Computed values

## beta-sodium disulfide in P6_3/mmc
GGA-PBE results
volume: 22.7 Å³/atom
measured: NaS (R-3m): volume 26.23 Å³/atom (diffraction)

## CaSbI in Fmmm
r2SCAN meta-GGA results
density of states within about 0.2 eV of the Fermi level: 0.453 states/eV per atom

## ordered W0.5Mo0.5Si2 in P2, uniaxial [100] strain of +4.5%
GGA-PBEsol results
lattice constant a: 4.780 Å
lattice constant b: 6.507 Å
lattice constant c: 7.907 Å
density: 7.943 g/cm³
mean distance to the nearest neighbour: 2.541 Å
shortest distance from Si to its first shell of neighbours: 2.529 Å

## Cu-Al compound Cu2Al3 in P-3m1, (0001) plane strained biaxially by -1.6%
PET-OMat-S (machine-learned potential) results
energy relative to the unstrained cell: 5.592 meV/atom
mean in-plane stress, positive in tension: -3.856 GPa

## ordered ReSe0.5S1.5, sheet
RPBE results
density of states within about 0.2 eV of the Fermi level: 0.302 states/eV per atom

## wurtzite aluminum antimonide, (0001) plane strained biaxially by +2.25%
PBE+D3 results
electron effective mass: 0.15 m_e
measured: unstrained AlSb (F-43m): electron mass 0.3 m_e (optical)

## SnGeSb2TeSe4 in Cm
GGA-PBE results
remark: doubtful: the gap is so narrow that the bands may be crossed or inverted
calculated smallest direct gap: 0.163 eV

## ordered Hf0.5Zr0.5O2 in Cmmm, uniaxial [100] strain of +1%
GGA-PBEsol results
volume: 12.6 Å³/atom

## titanium vanadium oxide TiVO4 in Pmmm
CHGNet 0.3.0 (machine-learned potential) results
shear modulus (Hill average): 55.22 GPa
Young's modulus (Hill average): 150.6 GPa
Poisson's ratio (Hill average): 0.364
longitudinal speed of sound in a polycrystal: 7.762 km/s
transverse speed of sound in a polycrystal: 3.590 km/s
elastic Debye temperature: 549.5 K

## ordered AlP0.5As0.5 in P3m1
RPBE results
calculated smallest direct gap: 1.953 eV

## SnGeSi10 in Cm, (001) plane strained biaxially by +1.2%
GFN1-xTB (tight binding) results
energy relative to the unstrained cell: 3.235 meV/atom
mean in-plane stress, positive in tension: 1.866 GPa

## CdZnTe2 in R3m, -1.2% biaxial strain in the (0001) plane
PET-OMat-S (machine-learned potential) results
remark: without LO-TO splitting
highest zone-center phonon: 166 cm-1

## orthorhombic perovskite scandium aluminate
GGA-PBE results
remark: without LO-TO splitting
highest zone-center phonon: 691 cm-1

## W-Nb compound WNb3 in R-3m, keeping the WMo3 lattice
r2SCAN+rVV10 results
density of states within about 0.2 eV of the Fermi level: 0.945 states/eV per atom
mean Fermi velocity: 6.470 10⁵ m/s

## Sc2InGaN4 in Pmm2
AM05 results
calculated smallest direct gap: 1.643 eV

## Fe-Co-Ni compound FeCo2Ni in P4/mmm
vdW-DF-C09 results
remark: doubtful: it includes the strain energy of another functional's geometry
formation energy: -0.01 eV/atom

## SnSi3 in C2
GGA-PBE results
density of states within about 0.2 eV of the Fermi level: 0.192 states/eV per atom

## ordered TiPtGe0.6Si0.4 in R3m, (0001) plane strained biaxially by -1.2%
SevenNet-0 (machine-learned potential) results
volume: 17.5 Å³/atom

## strontium vanadium oxide Sr4V3O10 in I4/mmm, (001) plane strained biaxially by +1%
GGA-PBE results
calculated band gap: 0.00 eV

## ordered MoSe0.75S1.25 in Cm, -3.6% biaxial strain in (100), no Poisson relaxation
GFN1-xTB (tight binding) results
remark: doubtful: it relaxed to a cell whose proportions differ from the given one's by over 8%
electron effective mass: 0.83 m_e

## titanium carbide Ti8C5 in R-3m, uniaxial [0001] strain of -1.5%
PET-OMAD-S (machine-learned potential) results
volume: 12.0 Å³/atom

## Ca2H3NO6 in P-62m
r2SCAN meta-GGA results
remark: doubtful: the cell is unstable against strain in DFT
bulk modulus: 72 GPa

## zinc tin bromide ZnSnBr6, sheet
PBE+D3(BJ) results
electron affinity: 5.00 eV

## alpha-MgH2 in P42/mnm, at 8 GPa
GGA-PBE results
volume: 9.0 Å³/atom
measured: MgH2 (P42/mnm) at ambient pressure: volume 10.27 Å³/atom (diffraction)